Simulation summary

2H-TaS₂, at 1.5 GPa / PBE+D3(BJ) / lattice constant a 3.286 Å / unit-cell parameter c 11.81 Å / ρ 7.369 g/cm³ / mean nearest-neighbour distance 2.461 Å / distance from tantalum to the closest atom in its first coordination shell 2.461 Å / longest Ta–neighbour distance in the first coordination sphere 2.461 Å; vs observed: TaS2 (2H, P63/mmc) at ambient pressure: a = 3.315 Å; TaS2 (hexagonal, P63/mmc) at ambient pressure: density 6.86 g/cm³
fcc Ti / DFT (PBE) / lattice constant a 4.109 Å / ρ 4.584 g/cm³ / mean nearest-neighbour distance 2.905 Å / distance from titanium to the closest atom in its first coordination shell 2.905 Å / longest Ti–neighbour distance in the first coordination sphere 2.905 Å; vs observed: Ti (fcc, Fm-3m): a = 4.02 Å (film, nanostructure, nanocrystalline, initial growth stage, ion-beam sputtered); Ti (α, hcp, P63/mmc): density 4.51 g/cm³ (293 K)
Li2MnF6 (P42/mnm), -2.4% biaxial strain in the (001) plane / DFT (PBEsol) / lattice constant a 4.460 Å / unit-cell parameter c 8.902 Å / ρ 3.428 g/cm³ / mean nearest-neighbour distance 1.840 Å / distance from fluorine to the closest atom in its first coordination shell 1.805 Å / longest F–neighbour distance in the first coordination sphere 2.039 Å
ScFeCo₂ (No. 166) / DFT (PBE) / lattice constant a 5.520 Å / unit-cell parameter c 18.40 Å
Ca₃BN₃ (No. 123) / DFT (PBEsol) / lattice constant a 3.519 Å / unit-cell parameter c 8.059 Å / ρ 2.880 g/cm³ / mean nearest-neighbour distance 1.893 Å; vs observed: a = 3.549, c = 8.214 Å (diffraction)
SnSiC₂ (No. 156), +1.5% uniaxial strain along [1-100] / DFT (PBEsol) / lattice constant a 3.355 Å / unit-cell parameter c 16.38 Å / ρ 5.380 g/cm³ / mean nearest-neighbour distance 1.967 Å / distance from tin to the closest atom in its first coordination shell 2.100 Å / longest Sn–neighbour distance in the first coordination sphere 2.200 Å
Co₅Pd₃Si₂Ge₂ (No. 25), at 4.5 GPa / DFT (PBE) / lattice constant a 3.955 Å / cell length b 5.210 Å / unit-cell parameter c 7.186 Å / ρ 9.143 g/cm³ / mean nearest-neighbour distance 2.359 Å
InGa7Se8 (P3m1) / PBE+D3(BJ) / lattice constant a 3.808 Å / unit-cell parameter c 32.00 Å / ρ 5.101 g/cm³ / mean nearest-neighbour distance 2.492 Å